Calculated properties

With HSE06, we obtain for Hg₅AuCu₂ (I4/mmm, no. 139) a V/N of 19.0 Å^3/atom.
Calculations on SrAuPtSi2 (I-4m2) with WC yield a V/N of 19.0 Å^3/atom.
With r²SCAN, we obtain for Zr4SnGe (Imma) a density of 7.121 g cm⁻³, a mean NN distance of 2.862 Å, a lattice constant a of 5.720 Å, a lattice parameter b of 5.743 Å, a length of lattice vector c of 15.79 Å and a mean bond length at the Ge site for 9-fold coordination of 2.936 Å.
With GW (G0W0@r²SCAN), we obtain for Zn₂Mg₂SeTe₃ (R3m, no. 160) a computed E_g^dir of 2.798 eV.
Calculations on Rb₂AgBi (Cmcm, no. 63) with LDA yield a m_h* (harmonic average over directions) of 1.717 m_e, a polycrystalline shear modulus in the Voigt-Reuss-Hill approximation of 7.85 GPa, a Young's modulus (Voigt–Reuss–Hill average) of 20.92 GPa, a polycrystalline Poisson's ratio ν (Hill average) of 0.333 and a longitudinal wave velocity of the polycrystalline aggregate of 2.350 km/s.
As measured, unstrained Si (Fd-3m) has a volume of 20.02 Å³/atom (298 K, diffraction). Calculations on open-framework silicon (Si24) (biaxial ε_∥ = +1%, (010) plane) with EDIP (force field) yield a V/N of 22.6 Å^3/atom.
With PBEsol, we obtain for Ca2VO3 (Immm) (-0.8% uniaxial strain along [010]) a V/N of 11.8 Å^3/atom.
Calculations on RbAgH₃ (I4/mmm, no. 139) with PET-OMat-S (machine-learned potential) yield a ΔH_f of 0.00 eV/atom.
Calculations on Pd2Ni4AgAuSn4 (Immm) with BEEF-vdW yield a V/N of 18.8 Å^3/atom.
With r²SCAN, we obtain for thortveitite-type scandium pyrogermanate (C2/m, no. 12) (biaxial ε_∥ = -1.5%, (100) plane) a computed E_g^dir of 5.226 eV.
When Na3Sb (P63/mmc) is measured, the volume is 29.48 Å³/atom (diffraction). With PBEsol, we obtain for hexagonal Na3Sb (P63/mmc) a V/N of 28.7 Å^3/atom.
With MACE-MPA-0 (machine-learned potential), we obtain for silver bismuth tungstate (I4̄, no. 82) a V/N of 14.1 Å^3/atom.